Within r²SCAN, HgIn4As4S (space group R3m) is found to have a calculated density of 5.855 g/cc, a mean nearest-neighbour (NN) spacing of 2.595 Å, a lattice parameter along the a axis of 4.306 Å, a lattice parameter c of 52.53 Å and a ⟨d_NN⟩ (S site, 4-fold coordination) of 2.633 Å.
SO2 (sulfur(IV) oxide) (space group I4_1/amd) was studied in vdW-DF3-opt2, where its theoretical VBM–CBM gap equals 0.0 eV.
Within CHGNet 0.3.0 (machine-learned potential), Ag5Pd3Al (space group Imm2) (+2.4% biaxial strain in the (010) plane) is found to have a total energy per atom referenced to zero strain of 6.987 meV atom⁻¹ and an average in-plane stress (tensile positive) of 2.709 GPa.
Within HSE, TiMo5Ge2 (space group P-4m2) (at 12 GPa) is found to have a density of states N(E) averaged over approximately E_F ± 0.2 eV of 0.337 states/eV per atom.
Within MS-PBEl, LuMn2Sn2 (space group I4/mmm) (remark: not the ground state) is found to have a density of states N(E) averaged over approximately E_F ± 0.2 eV of 0.602 states/eV per atom, a DOS spin polarization near E_F of -14.30 % and a maximum atom-resolved spin moment of 2.674 μB.
XeN2O4F2 (space group P-1) was studied in rVV10, where its lattice parameter along the a axis equals 4.576 Å, its b-axis length equals 5.147 Å, its lattice parameter c equals 6.180 Å, its calculated density equals 3.076 g/cc and its mean nearest-neighbour (NN) spacing equals 1.487 Å.
Tl3AsSeS2 (space group Cm) was studied in rev-vdW-DF2, where its theoretical VBM–CBM gap equals 0.9 eV.
Within HSE, Mg2ZnBN3 (space group P6_3/mmc) (-1.5% biaxial strain in the (0001) plane) is found to have a theoretical E_g (direct) of 2.166 eV, a hole effective mass (harmonic mean over directions) of 0.510 m_e, a total energy per atom referenced to zero strain of 4.614 meV atom⁻¹ and an average in-plane stress (tensile positive) of -4.158 GPa.
Within GGA-PBEsol, Ba2AsTaO6 (space group Fm-3m) is found to have a V/N of 14 A^3/atom.
Fe3Mn2Pt4Cu3 (space group P2/m) was studied in GGA-PBEsol, where its magnetic moment per atom equals 0.9 Bohr magnetons per atom.
GeSe2 (space group I-42d) (-1.5% biaxial strain in the (110) plane, other dimensions held) was studied in GGA-PBEsol, where its total energy per atom referenced to zero strain equals 2.024 meV atom⁻¹ and its average in-plane stress (tensile positive) equals -0.835 GPa.
Within r²SCAN, TiNbCo5Ni (space group Pmm2) (on the lattice of TiNbCo5Al) (remark: doubtful) is found to have a DOS spin polarization near E_F of -81.77 % and a maximum atom-resolved spin moment of 1.654 μB.
Mg4PdCu3 (space group P4/mmm) was studied in LAK, where its density of states N(E) averaged over approximately E_F ± 0.2 eV equals 0.300 states/eV per atom.
Within GGA-PBEsol, CdSbS2Cl (space group C2/m) is found to have an electron effective mass of 0.36 m_e.
Ti4NbMo5 (space group P4/mmm) was studied in PET-OMat-S (machine-learned potential), where its V/N equals 16 A^3/atom.
Within HSE, LaPd3B (space group Pm-3m) (on the lattice of YbPd3B) is found to have a density of states N(E) averaged over approximately E_F ± 0.2 eV of 0.682 states/eV per atom.
CoCu15 (space group P-6m2) was studied in HSE12s (remark: doubtful), where its magnetic moment per atom equals 0.1 Bohr magnetons per atom.
Within GGA-PBEsol, Rb2CdGeO4 (space group I-4) is found to have a wavenumber of the lowest-lying optical phonon at the Brillouin zone centre (negative if imaginary) of 65.88 cm-1, an average ε_∞ of 3.383, a direction-averaged n(0) of 1.839 and an extraordinary minus ordinary refractive index of -0.038.
In the lab, Cs2UO2Br4 (P21/c) shows a volume of 33.03 Å³/atom (100 K, diffraction). Within MACE-MPA-0 (machine-learned potential), Cs2UO2Br4 (cesium uranyl bromide) (space group C2/m) is found to have a V/N of 36 A^3/atom.
In the lab, unstrained CoAsS (cobaltite, Pca21) shows a band gap of 0.75 eV (298 K). Within GGA-PBEsol, CoAsS (space group P21/c) (on the lattice of CoPS) is found to have a theoretical VBM–CBM gap of 0.0 eV.
Within r²SCAN, Ti4CoAg (space group P4/mmm) is found to have an E_form of -0.2 eV per atom.
LaYScGaC (space group Pmmm) was studied in WC, where its density of states N(E) averaged over approximately E_F ± 0.4 eV equals 0.582 states/eV per atom.
Ag2MgSnSTe3 (space group Cc) was studied in mBJ, where its hole effective mass (harmonic mean over directions) equals 0.378 m_e.
Cu2C2N2TeSe (space group P3m1) was studied in SevenNet-l3i5 (machine-learned potential), where its E_form equals 0.3 eV per atom.
TiMoPbC (space group P6_3mc) was studied in PET-OMat-S (machine-learned potential), where its C44 equals 50.04 GPa, its Poisson's ratio ν_H in the Hill approximation equals 0.304, its speed of sound (longitudinal, polycrystalline) equals 4.525 km/s, its polycrystalline transverse sound velocity equals 2.401 km/s and its Debye characteristic temperature from elastic data equals 319.0 K.
Ti2Mo8AlNi (space group P-1) (at 9 GPa) was studied in GGA-PBEsol, where its V/N equals 14 A^3/atom.
Within HSE, Mg2SnSiAs4 (space group I-4) (-1% biaxial strain in the (100) plane) is found to have a theoretical VBM–CBM gap of 2.0 eV.
Within HLE17, Na3InCl6 (space group R3) (remark: doubtful) is found to have a hole effective mass (harmonic mean over directions) of 6.732 m_e.
Hf2VS2Se4 (space group Cm) (+1% biaxial strain in the (001) plane) was studied in r2SCAN+D3(BJ), where its magnetic moment per atom equals 0.1 Bohr magnetons per atom.
Within r²SCAN, SrRhPdO6 (space group P312) is found to have a V/N of 14 A^3/atom.
TiNbGaC (space group Pm) was studied in GGA-PBEsol, where its V/N equals 14 A^3/atom.
Zr2TaSb (space group P4/mmm) was studied in BLYP, where its density of states N(E) averaged over approximately E_F ± 0.2 eV equals 0.590 states/eV per atom and its average Fermi velocity equals 4.096 10⁵ m/s.